DFT results

We ran DFT (r2SCAN) on silver(I) telluride (Ag2Te) (space group Pmmn) and found that its volume is 24.4 Å³/atom. In the lab, Ag2Te (P21/c) shows a volume of 22.56 Å³/atom (297 K, diffraction). We ran DFT (r2SCAN) on Sr2Pd4In3Ga (space group P-4m2) and found that its volume is 22.7 Å³/atom. When Mn5Ge3 (space group C2/c) is calculated with DFT (r2SCAN), the volume is 15.0 Å³/atom. We ran DFT (r2SCAN) on Au2Si (space group C2/m) and found that its volume is 17.8 Å³/atom. When PrGeBO5 (space group P31) is calculated with DFT (r2SCAN), the volume is 12.0 Å³/atom. When MgHfPt2Bi2 (space group I-42d) is calculated with DFT (r2SCAN), the volume is 22.7 Å³/atom. When Rb2Al2P2O (space group C2/m) is calculated with DFT (r2SCAN), the volume is 22.6 Å³/atom. When Rh2O3(II)-type chromic oxide is calculated with r2SCAN+U, the volume is 9.4 Å³/atom. Measurements on Cr2O3 (R-3c) find a volume of 9.62 Å³/atom (diffraction). When Sc8As3SeS4 (space group R-3m) is calculated with DFT (r2SCAN), the volume is 19.1 Å³/atom. We ran DFT (r2SCAN) on Mn5Ga2B2 (space group Cmce) and found that its volume is 11.5 Å³/atom. We ran r2SCAN+U on Na2Mn2RhO6 (space group C2/m) and found that its volume is 11.4 Å³/atom. We ran DFT (r2SCAN) on Pd2Cu5Au (space group I4/mmm) and found that its volume is 13.2 Å³/atom. When CaCuGe (space group Pnma) is calculated with DFT (r2SCAN), the volume is 19.0 Å³/atom. Experiment gives CaCuGe (Pna21) a volume of 19.46 Å³/atom (diffraction). We ran r2SCAN+U on MnMoF6 (space group P-1) and found that its volume is 14.2 Å³/atom. When CaMgMnO4F (space group C2/c) is calculated with r2SCAN+U, the volume is 12.1 Å³/atom. We ran DFT (r2SCAN) on Na2GeOSe2 (space group Cmc21) and found that its volume is 23.0 Å³/atom. We ran r2SCAN+rVV10 on C34H28N6O2 (space group P-1) and found that its volume is 9.2 Å³/atom. We ran DFT (r2SCAN) on LaFe4Ge6 (space group I-42m) and found that its volume is 16.1 Å³/atom. We ran DFT (r2SCAN) on Sr3N2 (space group R-3c) and found that its volume is 22.5 Å³/atom. When KGdMgTe3 (space group Cmcm) is calculated with r2SCAN+rVV10, the volume is 34.3 Å³/atom. We ran DFT (r2SCAN) on ZrZnGa (space group P-6m2) and found that its volume is 17.1 Å³/atom. When C16H6F4N4 (space group P21/c) is calculated with r2SCAN+rVV10, the volume is 10.4 Å³/atom. We ran DFT (r2SCAN) on Fr3PuF7 (space group Cm) and found that its volume is 24.7 Å³/atom. When Ca2BiTaO6 (space group Cmc21) is calculated with DFT (r2SCAN), the volume is 15.4 Å³/atom. When CaGa2Se2S2 (space group Cccm) is calculated with DFT (r2SCAN), the volume is 23.9 Å³/atom. We ran DFT (r2SCAN) on HfZrInC (space group P-6m2) and found that its volume is 18.0 Å³/atom. We ran r2SCAN+rVV10 on RbGa2Bi2 (space group I4/mmm) and found that its volume is 32.8 Å³/atom. We ran r2SCAN+rVV10 on HgSn4Br8 (space group C2/m) and found that its volume is 34.3 Å³/atom. We ran DFT (r2SCAN) on Mg4Pt5Sn6 (space group R3m) and found that its volume is 21.1 Å³/atom. When CaReBr6 (space group R-3) is calculated with r2SCAN+rVV10, the volume is 29.0 Å³/atom. We ran DFT (r2SCAN) on Sc3AsPO (space group P21/m) and found that its volume is 18.9 Å³/atom. We ran DFT (r2SCAN) on YHf3N4 (space group P63/mmc) and found that its volume is 12.2 Å³/atom.